Calculated properties

Al6As5Sb (P3m1) by MACE-MPA-0 (machine-learned potential) → Voigt–Reuss–Hill shear modulus 32.14 GPa, polycrystalline Young's modulus (Hill) 84.57 GPa, elastic stiffness c11 126.4 GPa, elastic stiffness c12 53.96 GPa, elastic stiffness c13 47.81 GPa, elastic stiffness c33 135.5 GPa
lead(II) chromate (Cmmm), (010) facet, 13.4 Å thick film by DFT (PBEsol) → total magnetic moment per atom 0.3 μB per atom
SnPt2Se6 (P-3m1) by r2SCAN+D3(BJ) → density of states within about 0.4 eV of the Fermi energy 0.115 states/eV per atom
NbSiC2 (P63mc), (11-20) facet, 8.0 Å thick film by DFT (PBEsol) → ⟨dNN⟩ 1.903 Å, vertical distance between the film's topmost and bottommost nuclei 6.584 Å, shortest nearest-neighbor distance 1.813 Å
HfTiSSe3 (P3m1) by optB88-vdW → density of states within about 0.4 eV of the Fermi energy 0.190 states/eV per atom
Sr2HfRuO6 (I4/m), F_O (6-fold site), 16.7% F doping by BLYP (remark: doubtful) → density of states within about 0.4 eV of the Fermi energy 0.283 states/eV per atom, spin polarisation in the vicinity of the Fermi level -64.39 %
BiSb3Se2Te4 (P1) by HSE06@PBE (remark: doubtful: the k-points may have missed a band edge, or a crossing of bands) → calculated ε(lowest unoccupied) − ε(highest occupied) 0.080 eV
W4Se5Te3 (P3m1), As substituting for Te (site 2 of 3), 1 in 9 by DFT-LDA → calculated ε(lowest unoccupied) − ε(highest occupied) 0.000 eV
spinel cadmium gallium oxide (Fd-3m), Si_Ga, 1 of 8 replaced by PET-OMat-S (machine-learned potential) → substitutional energy -0.9 eV
W3MoSSe7 (P3m1), Bi_W (site 3 of 3), 1 of 9 replaced by PBE+D3(BJ) → calculated ε(lowest unoccupied) − ε(highest occupied) 0.000 eV
BiBr3 (C2/m) by PBE+D3(BJ) → V/N 35 Å³/atom [experiment: volume = 36.37 Å³/atom (diffraction)]
MgZn3O4 (P3m1), In_Zn (site 2 of 3), 1 of 12 replaced by DFT (PBEsol) → a-axis length 3.278 Å, unit-cell edge length c 10.46 Å, doped-site bond distance d_avg, averaged over the 4 nearest neighbours 2.098 Å, relative change in volume per atom 2.603 %
ZrVNi4 (C2/m), (100) facet, 15.5 Å thick film by PET-OMat-S (machine-learned potential) → surface formation energy 2.0 J/m^2
TiNiSi2 (Pmm2) by r2SCAN meta-GGA → density of states within about 0.4 eV of the Fermi energy 0.477 states/eV per atom
In6AsSb5 (Cm) by r2SCAN meta-GGA → enthalpy of formation -0.3 eV/atom
Ge3Si (P3m1), (11-20) surface, 6.0 Å film, hydrogen-capped by DFT (PBE) → IP 5.0 eV
alpha-Ti (P63/mmc), neutral C interstitial, 36-atom cell by DFT (PBE) → maximum change in position of a host atom 0.054 Å
4H-Au (P63/mmc), (0001) surface, 7.2 Å film by PET-MAD-S 1.6 (machine-learned potential) → surface formation energy 0.8 J/m^2 [experiment: Au (Fm-3m): mean surface energy = 1.37 J/m²]
hafnium zirconate (Pmmn) by DFT (PBE) → calculated direct band gap 4.284 eV
ferroelectric LN by DFT (PBE) → V/N 11 Å³/atom [experiment: volume = 10.55 Å³/atom (diffraction)]
α-quartz BeF2 (P3121), (0001) surface, 10.4 Å film by r2SCAN meta-GGA → surface formation energy 1.0 J/m^2
AlB2-type magnesium diboride (P6/mmm) by DFT (PBE) → calculated energy band gap 0.0 eV [experiment: band gap = 0 eV (a metal, no gap)]
Hf3P2 (Pnma), Nb_Hf (site 1 of 3), 1 of 24 replaced by DFT (PBE) (remark: doubtful: it includes the strain energy of another functional's geometry) → substitutional energy 0.7 eV
HfTiS4 (Pc) by DFT (PBEsol) → calculated largest spacing between adjacent energy levels near the Fermi level 0.274 eV, calculated ε(lowest unoccupied) − ε(highest occupied) 0.274 eV
P2SeS2 (Cm) by optB86b-vdW (remark: doubtful: it includes the strain energy of another functional's geometry) → ΔE_mix vs. C2/m P2Se3 and C2/m P2S3 12.49 meV atom⁻¹
MgP2TiS6 (C2), two-dimensional crystal, 1 monolayer by r2SCAN meta-GGA (remark: not the ground state; doubtful: it includes the strain energy of another functional's geometry) → cleaving energy 0.0 J/m^2
wurtzite AlP (P63mc), O substituting for P, 1 in 18 by DFT (PBEsol) (remark: doubtful) → total spin moment ms of the cell 0.248 μB, maximum local spin moment 0.009 μB
PbNiI4 (C2/m), two-dimensional crystal, 1 monolayer by DFT-LDA → IP 5.7 eV
NaLiNb2O6 (R3), neutral Na vacancy, 40-atom cell by DFT (PBE) → avg. 1NN radial relaxation around the defect (+ outward, − inward) 0.064 Å, maximum change in position of a host atom 0.085 Å
Fe2CoNi (Cm) by SevenNet-0 (machine-learned potential) (remark: without LO-TO splitting) → maximum zone-center phonon frequency (no LO-TO splitting) 277 cm-1
TiS2 (P-3m1) by DFT-LDA → V/N 17 Å³/atom [experiment: volume = 19.14 Å³/atom (diffraction)]
PtCdPb, film, in (110) orientation,, about 9 Å thick, with silver in place of the outermost cadmium by DFT (PBEsol) (remark: doubtful) → density of states within about 0.2 eV of the Fermi energy 0.487 states/eV per atom